Calculated properties

PtNO2F6 (Cmmm), at 3 GPa by DFT-r2SCAN => net magnetization 0.1 μB/atom
tetragonal FeMnNi (No. 107), in the FePdNi lattice by mBEEF => net magnetization 2.5 μB/atom
FeCo4Ni (P3m1) by TASK => net magnetization 1.8 μB/atom
tetragonal Fe4Ir (No. 87) by PBEsol+SOC => net magnetization 2.2 μB/atom
PdNi (Pm-3m) by WC => net magnetization 0.5 μB/atom
CaFe2Si2 (Fmmm) by rVV10 => net magnetization 0.3 μB/atom
CoMn (Pm-3m) by DFT (LDA) => net magnetization 2.0 μB/atom
rhombohedral TiGaO3 (No. 148) by DFT-PBEsol => net magnetization 0.2 μB/atom
cubic VPt3 (No. 221) by rSCAN => net magnetization 0.3 μB/atom [measured: saturation moment per atom = 0.025 μB (4.2 K, high-field magnetization to 150 kOe)]
cubic Ni2PbO4 (No. 227) by DFT-r2SCAN => net magnetization 0.6 μB/atom
tetragonal FeRh3Al2 (No. 123), ε_[100] = -3%, uniaxial by DFT-PBEsol => net magnetization 0.7 μB/atom
tetragonal FeIr3 (No. 123), (110) plane strained biaxially by +3.6% by AM05 => net magnetization 0.0 μB/atom